Compound  Symmetry  System  Functional  Remark  Result  observed
ScTi2Fe3  P4/mmm  -  GGA-PBEsol  -  DOS near EF (about ±0.2 eV) 0.762 states/eV per atom; Hill shear modulus 84.53 GPa; E_Hill 218.7 GPa; second-order elastic constant C11 347.3 GPa; second-order elastic constant C12 95.10 GPa; second-order elastic constant C13 93.36 GPa  -
HfTa4C5  I4/m  -  GGA-PBEsol  -  DOS near EF (about ±0.2 eV) 0.287 states/eV per atom; Hill shear modulus 230.7 GPa; E_Hill 560.0 GPa; second-order elastic constant C11 699.7 GPa; second-order elastic constant C12 168.3 GPa; second-order elastic constant C13 112.2 GPa  Ta0.8Hf0.2C (alloy, Fm-3m): Young's modulus 484 GPa (nanoindentation)
beta-Nb2C  P-31m  (10-10) surface, 20.2 Å film  GGA-PBEsol  -  DOS near EF (about ±0.2 eV) 0.533 states/eV per atom  -
(100) SrRu2GeAs surface  I4mm  4.2 Å slab  MS-PBEl  -  DOS near EF (about ±0.2 eV) 1.014 states/eV per atom  -
(001) Ir5Al6 surface  Immm  12.7 Å slab  r2SCAN+rVV10  -  DOS near EF (about ±0.2 eV) 0.278 states/eV per atom  -
KZrTe2  -  (11-20) film, about 8 Å thick (on the ordered crystal's own axes), with Na for the outermost K  vdW-DF-C09  -  DOS near EF (about ±0.2 eV) 0.589 states/eV per atom  -
(110) CaBi surface  P4/mmm  7.9 Å slab  DFT-LDA  doubtful  DOS near EF (about ±0.2 eV) 0.896 states/eV per atom  -
(010) Ti4In surface  Immm  5.8 Å slab  GGA-PBEsol  -  DOS near EF (about ±0.2 eV) 1.795 states/eV per atom  -
ScRhCuSi2  I-4m2  (100) surface, 7.7 Å film  HSE06 hybrid DFT  -  DOS near EF (about ±0.2 eV) 0.443 states/eV per atom  -
(010) ZrInSb2 surface  Amm2  7.9 Å slab  AM05  -  DOS near EF (about ±0.2 eV) 0.434 states/eV per atom  -
(110) ScNi5Al4 surface  P4/mmm  6.1 Å slab  DFT-LDA  -  DOS near EF (about ±0.2 eV) 0.609 states/eV per atom  -
(100) HfPtNiZn surface  I-4m2  7.9 Å slab  HSE06 hybrid DFT  -  DOS near EF (about ±0.2 eV) 0.520 states/eV per atom  -